Simulation summary

InGaS2 (P-6m2) | PBE+D3(BJ) | lowest ω_opt(Γ) (< 0 if imaginary) 21.25 cm-1
GeSb2SeTe3, sheet, -1% uniaxial strain along a shortest lattice vector | DFT (LDA) (remark: doubtful) | CBM depth below vacuum 4.91 eV
HfSe4Sn (No. 31), at 20 GPa | PET-MAD-S 1.6 (machine-learned potential) | atomic volume 20.8 Å³ per atom
ordered In0.25Ga0.5Al0.25As (No. 160), -1% uniaxial strain along [0001] | DFT-PBE | E(ε) − E(0) 0.911 meV atom⁻¹ | uniaxial normal stress (compression negative) -1.109 GPa
ordered TaWS2Te1.5Se0.5, atomically thin sheet | DFT (LDA) (remark: doubtful) | work function φ 5.77 eV
scandium monoselenide (ScSe) (No. 164), +2% biaxial strain in the (0001) plane, other dimensions held | PBE+D3(BJ) | density of states N(E) averaged over approximately EF ± 0.4 eV 0.477 states/eV per atom | E(ε) − E(0) 7.148 meV atom⁻¹ | average in-plane stress (σxx + σyy)/2 (tensile > 0) 2.593 GPa
cubic perovskite cesium lead bromide | LAK | orientationally averaged effective hole mass (harmonic average) 0.216 mₑ; vs experiment: CsPbBr3 (Pnma): hole mass = 0.26 m_e (angle-resolved photoelectron spectroscopy)
RuSiV (No. 216) | DFT-PBEsol | mass density 6.573 g/cm3 | average distance from each atom to its closest neighbor 2.454 Å | a-axis length 5.667 Å | average distance from the Ru site to its 8 nearest neighbors 2.454 Å
CdMoO6Te (No. 113) | DFT (LDA) | calculated direct band gap 3.005 eV; vs experiment: band gap = 3.59 eV (tetragonal)
In2GaAs3 (P3m1), on the lattice of In2GaP3 | DFT-PBEsol (remark: doubtful: the gap is so narrow that the bands may be crossed or inverted) | calculated direct band gap 0.109 eV
molybdenum ditelluride (MoTe2), atomically thin sheet | DFT-PBE | CBM depth below vacuum 3.78 eV
copper magnesium tin selenide (Cu2MgSnSe4) (No. 121) | DFT-PBEsol | E_f -0.49 eV per atom